Simulation summary

| compound | symmetry | method | remark | V/N [A^3/atom] | experiment |
|---|---|---|---|---|---|
| Ra2SH2 | I4/mmm | r²SCAN | - | 25 | - |
| Li2GeSO2 | Cc, no. 9 | PBEsol | - | 13 | - |
| ordered ZnAl0.5Ga1.5Se4 | R-3m, no. 166 | MACE-MPA-0+D3(BJ) (machine-learned potential) | - | 21 | - |
| Al2BAs3 | Imm2, no. 44 | LDA | - | 19 | - |
| SrLa3Zn2 | P4/mmm | PET-OMat-S (machine-learned potential) | - | 33 | - |
| GaSF | P3m1 | SevenNet-l3i5+D3(BJ) (machine-learned potential) | - | 19 | - |
| V2MnOs | P4/mmm, no. 123 | MACE-MPA-0 (machine-learned potential) | - | 13 | - |
| Ca2IrGaO6 | C2/m, no. 12 | MACE-MPA-0 (machine-learned potential) | - | 12 | - |
| ordered Mg0.25Hg0.5Zn0.25Te | Cm, no. 8 | PET-MAD-S 1.6 (machine-learned potential) | - | 33 | - |
| ordered PbS0.4Se0.6 | Immm, no. 71 | HSE06 | - | 28 | - |
| ordered In0.5Ga0.5As | Cmmm, no. 65 | PBEsol | - | 27 | - |
| ordered Mg0.5Cd0.5Se | R-3m, no. 166 | MACE-MPA-0 (machine-learned potential) | - | 22 | - |
| ZrAg2Si2 | Fmmm | r²SCAN | - | 17 | - |
| SrCa2Zn2Ga7 | R-3m | PBEsol | doubtful | 19 | - |
| Co5GaBC | Imm2, no. 44 | r²SCAN | doubtful | 10 | - |
| Mn2FePdNi2 | P4mm, no. 99 | r²SCAN | - | 13 | - |
| SrAl2S4 | I422 | MS1 | - | 24 | - |
| Sn2Ge5Si | P1 | GFN1-xTB (tight binding) | - | 26 | - |
| La4Cd2Zn2Sb3PO4 | Fmm2, no. 42 | PBEsol | - | 21 | - |
| ordered Pd4Te0.5S0.5 | P-4, no. 81 | TM | - | 16 | - |
| Mg2Zn2S3Te | Cm | r²SCAN+rVV10 | - | 23 | - |
| PdAu3Cu2In3 | P-62m, no. 189 | r²SCAN | - | 17 | - |
| Mo3MnGa2C2 | P3m1, no. 156 | PET-OMat-S (machine-learned potential) | - | 13 | - |
| β-BaZrF6 | - | PET-MAD-S 1.6 (machine-learned potential) | - | 15 | volume = 15.02 Å³/atom (293 K, diffraction) |